Computed values

| crystal | symmetry | theory | volume [Å³ per atom] | lab value |
|---|---|---|---|---|
| lead manganite | R3, No. 146 | r²SCAN+U | 13.3 | - |
| O6 Ra1 Ru2 | P-31m, No. 162 | DFT (r2SCAN) | 15.6 | - |
| Rb2Na9LiO6 | Pm | DFT (r2SCAN) | 14.8 | - |
| hexagonal tungsten trioxide | P6/mmm, No. 191 | DFT-PBE | 15.3 | volume = 14.99 Å³/atom (diffraction) |
| Au1 Br3 Cl1 K1 | P-1, No. 2 | r²SCAN+rVV10 | 29.8 | - |
| Cu1 Lu1 Te2 | P3m1, No. 156 | DFT (r2SCAN) | 27.4 | - |
| Cs2SiH6 | Fm-3m | DFT (r2SCAN) | 17.2 | - |
| Fe1 Hf4 I4 | Ibam, No. 72 | r²SCAN+rVV10 | 29.8 | - |
| RbAuBrCl2 | I4/mmm | HSEsol | 30.4 | - |
| Ag2 Ca1 Ge2 | I4/mmm, No. 139 | DFT (r2SCAN) | 20.4 | volume = 20.49 Å³/atom (diffraction) |
| B1 Be1 Ti1 | Cmcm, No. 63 | DFT-PBE | 11.1 | - |
| NbRh2Zn | Fm-3m | DFT-PBE | 15.0 | - |